First-principles data

Mg₂H₂O₃ in P-3m1, No. 164 by LDA -> V/N 8.0 Å³ per atom
WCo in Pmma, No. 51, +0.75% (001) biaxial strain by PET-MAD-S 1.6 (machine-learned potential) -> V/N 13.0 Å³ per atom
PdAuIn in Imma, No. 74 by PET-OMat-S (machine-learned potential) -> V/N 21.5 Å³ per atom
Al₃PAs₂ in P3m1, No. 156, +1.6% (0001) biaxial strain by LDA -> V/N 22.1 Å³ per atom
Sr2CaAl in P4mm by SevenNet-0 (machine-learned potential) (remark: doubtful: it relaxed to a cell whose proportions differ from the given one's by over 8%) -> V/N 40.0 Å³ per atom
Hg₅MgSe₂Te₄ in P3m1, No. 156 by r²SCAN+rVV10 -> V/N 32.6 Å³ per atom
Si3Sn in C2/m by PET-MAD-S 1.6 (machine-learned potential) -> V/N 23.5 Å³ per atom
MnNi2Al3 in P4/mmm by HSE06 (remark: doubtful) -> V/N 12.8 Å³ per atom
Ca₃CoC₄ in C2/m, No. 12, +0.5% (100) biaxial strain by PET-OMat-S (machine-learned potential) (remark: doubtful: it relaxed to a cell whose proportions differ from the given one's by over 8%) -> V/N 15.6 Å³ per atom
CuPt-ordered GaAlAs2 in R3m, +1.5% biaxial strain in the (0001) plane by PBEsol -> V/N 23.3 Å³ per atom
IrRh in R-3m, No. 166 by HSE06 -> V/N 13.7 Å³ per atom
ordered RbTa₀.₅Nb₀.₅O₃ in Imm2, No. 44 by r2SCAN -> V/N 13.5 Å³ per atom
SrCaO2 in P4/mmm by HSE06 -> V/N 15.6 Å³ per atom
TiNiGa in P-62m, No. 189 by SG4 -> V/N 13.5 Å³ per atom [measured: volume 14.08 Å³/atom (diffraction)]
ordered Zn₀.₅Hg₀.₅Te in P-4m2, No. 115 by PBEsol -> V/N 31.0 Å³ per atom
Ca₅NbO₆ in C2/m, No. 12, uniaxially strained by -1.2% along [100] by PBEsol -> V/N 12.7 Å³ per atom
HgSnSe in P3m1, No. 156 by LDA -> V/N 25.1 Å³ per atom
Nb5Ni in Cmmm, -1% biaxial strain in the (001) plane by r2SCAN -> V/N 16.6 Å³ per atom [measured: unstrained Nb5Ni (Fd-3m): volume 16.44 Å³/atom (diffraction)]
Rb3OI in Pm-3m by HISS+SOC -> V/N 34.3 Å³ per atom
Au₃AsS₄ in Pmn2₁, No. 31 by r²SCAN-L -> V/N 25.5 Å³ per atom
CoCu₂In₂ in P3m1, No. 156 by HSE12s (remark: doubtful) -> V/N 17.7 Å³ per atom
Cd₃Se₂Te in P3m1, No. 156 by SevenNet-0 (machine-learned potential) -> V/N 32.0 Å³ per atom
MgHgZn3S5 in R3m by LDA -> V/N 20.5 Å³ per atom
Hf₂PdAg₃ in P4mm, No. 99 by PET-OMAD-S (machine-learned potential) -> V/N 17.6 Å³ per atom